At the HSE06 level, NaAuF4 (space group #127) shows a calculated band gap Eg of 4.2 eV.
According to r2SCAN+rVV10, cubic CsPbBr3 (space group Pm-3m) has a heat of formation of -1.5 eV atom⁻¹.
According to r²SCAN, RuIrBeO (space group P3m1) has a heat of formation of -1.4 eV atom⁻¹.
At the r²SCAN level, KZr2Te3 (space group #187) shows a heat of formation of -1.1 eV atom⁻¹.
According to PBEsol, ThRu2P2 (space group P-3m1) has a calculated band gap Eg of 0.0 eV.
At the r²SCAN level, Pb4B5P5O24 (space group R3) shows a magnetic moment of 0.0 μ_B/atom.
According to r²SCAN, scheelite-type SrZnF4 has a mass per unit volume of 4.41 g/cm^3, an energy relative to competing phases of 17 meV per atom and an atomization energy per atom of 4.53 eV atom⁻¹.
At the BEEF-vdW level, Ba3InSb3 (space group #12) shows a heat of formation of -0.9 eV atom⁻¹.
According to DD-r2SCANH with spin-orbit coupling, NaYS2 (space group #166) has a calculated band gap Eg of 4.0 eV. Measurements on NaYS2 (R-3m) find a band gap of 4.01 eV (doped, band edge in photoluminescence excitation).
At the r2SCAN+rVV10, from the optical spectrum level, Pt2Al3Si (space group Pn-3m) shows a plasma frequency of the Drude term of 6.24 eV.
At the r2SCAN+rVV10 level, AgGa4 (space group P4/mmm) shows a heat of formation of 0.1 eV atom⁻¹.
At the r2SCAN+rVV10 level, nitronium nitrate (N2O5) (space group P63/mmc) shows a heat of formation of -0.2 eV atom⁻¹. As measured, N2O5 (P63/mmc) has a formation enthalpy of -0.0638 eV/atom (solid, 298 K).
According to r²SCAN, GaGeS (space group #166) has a heat of formation of -0.5 eV atom⁻¹.
At the r2SCAN, of the electrons alone, at long wavelengths level, LiLu2O2N (space group P-3m1) shows a refractive index of 2.226 and an optical birefringence of 0.310.
At the r2SCAN with independent particles and HSE06's gap, where absorption reaches 1 per μm level, NaB2AsO6 (space group #148) (gap: HSE06, wavelength: 589, thickness: 500) (remark: by direct transitions alone, 0.19 eV above the indirect gap) shows a photon energy at which the absorption coefficient reaches 1 μm⁻¹ of 6.03 eV.
According to r2SCAN+rVV10, BaRhPbBi (space group Cmcm) has a mass per unit volume of 9.30 g/cm^3, an energy relative to competing phases of 33 meV per atom, an atomization energy per atom of 4.02 eV atom⁻¹ and a density of states at the Fermi level of 0.47 per eV per atom.
At the r²SCAN level, LiRhPdSn (space group #216) shows a magnetic moment of 0.0 μ_B/atom.
According to r2SCAN+D4, ScOCl (space group #59) (remark: without LO-TO splitting) has an ω_max(Γ) of 591 cm⁻¹.
At the HSE06 level, tetragonal LiYO2 shows a calculated band gap Eg of 5.9 eV.
According to r2SCAN+rVV10, LiMnBi (space group P4/nmm) has a heat of formation of -0.3 eV atom⁻¹.
According to r²SCAN, Ti3Mo2Si3C (space group #123) has a mass per unit volume of 5.77 g/cm^3, an energy relative to competing phases of 412 meV per atom, an atomization energy per atom of 5.56 eV atom⁻¹ and a density of states at the Fermi level of 0.63 per eV per atom.
At the r²SCAN level, Ac3AlC (space group #221) shows an average volume per atom of 32 Å³ per atom.
According to r2SCAN+rVV10, IrPtP (space group #216) has a calculated band gap Eg of 0.0 eV.
At the r²SCAN level, HfSeS2 (space group P-1) shows a CBM effective mass of 0.23 m_e.
According to r²SCAN, MoO2F2 (space group #9) has a static εr of 7.
According to PET-OMat, quasi-harmonic to first order (on a structure that the potential relaxed and DFT didn't), Nb4SnB2S (space group #187) has an αL (directional avg., 300 K, ML potential) of 6.4 ×10⁻⁶ K⁻¹, a mean linear thermal expansion coefficient from 300 to 1000 K predicted by a machine-learning potential of 7.1 ×10⁻⁶ K⁻¹, a MLIP-predicted mode-averaged Gruneisen parameter at T = 300 K of 1.38, an axial thermal expansivity along a at T = 300 K using a machine-learned force field of 6.0 ×10⁻⁶ K⁻¹, a linear thermal expansion coefficient along the b axis at 300 K from a machine-learned potential of 6.0 ×10⁻⁶ K⁻¹ and an axial thermal expansivity (1/c)(dc/dT) at 300 K from an ML potential of 7.4 ×10⁻⁶ K⁻¹.
At the r²SCAN level, YbZrO3 (space group #161) (remark: without LO-TO splitting) shows an ω_max(Γ) of 681 cm⁻¹.
At the r²SCAN level, WMo3C4 (space group P-6m2) shows a magnetic moment of 0.0 μ_B/atom.
According to r2SCAN+rVV10, from the Fermi surface, Ta3Te2 (space group #139) has a mean plasma energy ħω_p of 4.27 eV.
According to r2SCAN+rVV10, Rb2Sn2O3 (space group #166) has a mass per unit volume of 4.77 g/cm^3, an energy relative to competing phases of -53 meV per atom and an atomization energy per atom of 4.04 eV atom⁻¹.
At the r²SCAN level, Li2RhCu (space group #47) shows an average volume per atom of 13 Å³ per atom.
At the r2SCAN+rVV10, from the optical spectrum level, LuCI (space group #12) shows a plasma frequency of the Drude term of 3.18 eV.